Calculated properties

| Formula | Symmetry | System | Method | Remark | Volume [Å³ per atom] | lab value |
|---|---|---|---|---|---|---|
| brownmillerite Sr2In2O5 | Ima2 | - | PBE | - | 16 | volume = 15.46 Å³/atom (diffraction) |
| Y2AlN3 | P-3m1 | at 8 GPa | PET-OMat-S (machine-learned potential) | - | 12 | - |
| La5N4Sb | C2/m, monoclinic | - | PBEsol | - | 22 | - |
| La3NiO8Pb | Cmcm, orthorhombic | - | PBE+U | - | 16 | - |
| Fe7Pt8Co | Cmmm | - | SevenNet-0 (machine-learned potential) | - | 14 | - |
| N4NbTiV2 | P3m1, trigonal | - | PBEsol | - | 11 | - |
| GaInO3 | Cm | - | PBE | - | 13 | GaInO3 (P63/mmc): volume = 11.42 Å³/atom (diffraction) |
| Cd7HgS8 | Cm | +1% biaxial strain in the (010) plane | PBEsol | - | 25 | - |
| CGe2Si2Sn | P3m1, trigonal | - | vdW-DF-C09 | - | 18 | - |
| AgGeSc | P-62m, hexagonal | - | LDA | - | 17 | - |
| tausonite (O3SrTi) | - | under an applied pressure of 2 GPa | revPBE | - | 12 | O3SrTi (Pm-3m) at ambient pressure: volume = 11.85 Å³/atom (diffraction) |
| Ir2NbO8V | Pm, monoclinic | - | PET-OMat-S (machine-learned potential) | - | 11 | - |
| hexagonal close-packed Pt | - | - | r2SCAN | - | 15 | Pt (Fm-3m): volume = 15.09 Å³/atom (diffraction) |
| Se4VZr | Pc, monoclinic | (001)-plane biaxial strain: -0.8% | SevenNet-l3i5 (machine-learned potential) | doubtful: it relaxed to a cell whose proportions differ from the given one's by over 8% | 21 | - |
| HfO6Pb2Ti | Pmm2, orthorhombic | +1.5% axial strain in the [010] direction | PBE | - | 14 | - |
| thenardite-type Ag2O4S | - | (100)-plane biaxial strain: -3% | PBEsol | - | 13 | unstrained Ag2O4S (Fddd): volume = 13.40 Å³/atom (diffraction) |
| Mn3RuSn4 | R3, rhombohedral | under an applied pressure of 4 GPa | PBE | - | 17 | - |
| InNb3 | Pm-3n, cubic | - | PBEsol | - | 18 | volume = 18.64 Å³/atom (diffraction) |
| rock-salt LaS | Fm-3m | - | PBE | - | 25 | volume = 25.08 Å³/atom (diffraction) |
| Bi-I | - | - | PET-OMat-S (machine-learned potential) | - | 37 | volume = 34.99 Å³/atom (4 K, diffraction) |
| Pt2S3Se3Sn | P3m1, trigonal | +0.75% axial strain in the [11-20] direction | PET-OMat-S+D3(BJ) (machine-learned potential) | doubtful: it relaxed to a cell whose proportions differ from the given one's by over 8% | 20 | - |
| Ge | - | - | LDA | - | 22 | volume = 22.63 Å³/atom (298 K, diffraction) |
| Hf3N7Ti4 | R-3m, rhombohedral | (0001)-plane biaxial strain: +1.6% | PET-MAD-S 1.6 (machine-learned potential) | - | 11 | - |
| AlGa4PSb4 | Cm, monoclinic | - | LDA | - | 26 | - |